DFT results

Experimentally, unstrained ThO2 (Fm-3m) has a thermal conductivity of 10 W/(m K). Experimentally, unstrained ThO2 (cubic, Fm-3m) has a thermal conductivity of 10 W/(m K) (ceramic, 293 K).
Task: estimate the PET-MAD-S 1.6+D3(BJ) (machine-learned potential) result for ThO₂ (thorium dioxide) in Fm3̄m, #225 (uniaxial [111] strain of -0.75%).
Answer: mean phonon thermal conductivity κph at a temperature of 300 K 13.49 W/m-K, κL perpendicular to c at 300 K 12.92 W/m-K, lattice thermal conductivity parallel to c (300 K) 14.64 W/m-K and isotopically pure lattice thermal conductivity κ_pure at 300 K, averaged over x, y and z 13.50 W/m-K

Experiment gives unstrained InAs (F-43m) a volume of 27.79 Å³/atom (diffraction).
Task: estimate the LAK result for WZ indium arsenide (uniaxial [0001] strain of +1.6%).
Answer: V/N 30.3 Å^3/atom

Task: estimate the MACE-MPA-0 (machine-learned potential) result for Co2Al2PbSi in Imma (remark: without LO-TO splitting).
Answer: maximum zone-center phonon frequency (no LO-TO splitting) 365 cm-1

Task: estimate the N12 result for Cu₂LaMgP₂ in P3̄m1, #164 (remark: doubtful: it relaxed to a cell whose proportions differ from the given one's by over 8%).
Answer: elastic stiffness constant C33 115.6 GPa, elastic stiffness constant C44 66.96 GPa, νH 0.279, longitudinal wave speed cL in a polycrystal 5.412 km/s, transverse wave speed cT in a polycrystalline solid 2.997 km/s and θD from elastic constants 393.1 K

Task: estimate the PET-OMAD-S+D3(BJ) (machine-learned potential) result for ordered In₀.₇₅Ga₀.₂₅Se in R3m, #160 ((0001) biaxial strain, ε = +3%).
Answer: lowest q = 0 optical phonon frequency ν_opt (minus sign if imaginary) 24.68 cm-1

Q: What does PET-OMAD-S (machine-learned potential) give for As₂Ba₂Sr in P3̄m1, #164 ((0001) biaxial strain, ε = +1.5%)?
A: The lowest q = 0 optical phonon frequency ν_opt (minus sign if imaginary) is 66.11 cm-1.

Q: What does HSE give for AlMoNbTi in P4mm, #99 (sheared by +1.8% between the [001] and [110] axes)?
A: The density of electronic states g(E) within roughly 0.2 eV on either side of the Fermi level is 0.308 states/eV per atom, the average Fermi velocity is 2.921 10⁵ m/s, the E_strained − E_unstrained is 1.503 meV/atom and the shearing stress (τ) is 1.538 GPa.

Task: estimate the PBEsol+SOC result for C₆Mn₂N₆Ru in P3̄1m, #162 (remark: not the ground state).
Answer: calculated band gap 1.81 eV